[SevenNet-0 (machine-learned potential)] LiNb3O8 in Cm: atomic volume = 14.0 Å3/atom; vs experiment: LiNb3O8 (P21/c): volume 11.40 Å³/atom (diffraction)
[HSE] CdPbF6 in R-3 (remark: doubtful: it relaxed to a cell whose proportions differ from the given one's by over 8%): lowest optical-branch frequency at the BZ center (negative for an imaginary mode) = 69.84 cm-1
[HSE] Sc6CoIr3Sn2 in I4mm: net magnetization = 0.08 μB per atom
[GGA-PBEsol] monoclinic WO3 in P21/c, -3% uniaxial strain along [100], other dimensions held: lowest optical-branch frequency at the BZ center (negative for an imaginary mode) = 35.05 cm-1